Computed values

sulphuryl chloride [Fdd2], at 1 GPa | MACE-MPA-0+D3(BJ) (machine-learned potential) (remark: doubtful: it relaxed to a cell whose proportions differ from the given one's by over 8%) | atomic volume 21 Å3/atom
NaAlTe2 [I-42d] | PBEsol+D3(BJ) (remark: doubtful: it relaxed to a cell whose proportions differ from the given one's by over 8%) | atomic volume 30 Å3/atom
Al7N2P5 [I-4m2] | PET-OMat-S (machine-learned potential) | atomic volume 17 Å3/atom
L21 TiFe2Sn | HSE06 | atomic volume 13 Å3/atom; vs experimental value: volume = 14.01 Å³/atom (diffraction)
Pb4SnS3Se2 [I4/mmm], -1% uniaxial strain along [110] | r2SCAN | atomic volume 27 Å3/atom
CaLaGaGe [Amm2] | PET-OMat-S (machine-learned potential) | atomic volume 27 Å3/atom
ZnAs2Te [R3m], +1% biaxial strain in the (0001) plane | PET-MAD-S 1.6+D3(BJ) (machine-learned potential) | atomic volume 25 Å3/atom
L10 CoPt [P4/mmm], -0.75% biaxial strain in the (001) plane | PBEsol | atomic volume 13 Å3/atom; vs experimental value: unstrained CoPt (P4/mmm): volume = 13.34 Å³/atom (diffraction)
Cr2MoCu12 [I4/m] | PBEsol | atomic volume 12 Å3/atom
Sn2Pb5Si [Pmm2] | PET-OMat-S (machine-learned potential) | atomic volume 38 Å3/atom
niobium(II) sulfide [P-6m2], +0.75% biaxial strain in the (0001) plane | PET-OMat-S (machine-learned potential) | atomic volume 16 Å3/atom; vs experimental value: unstrained NbS (P-6m2): volume = 15.55 Å³/atom (diffraction)
TiCoCu [I4mm], +2.4% biaxial strain in the (001) plane | PBEsol | atomic volume 13 Å3/atom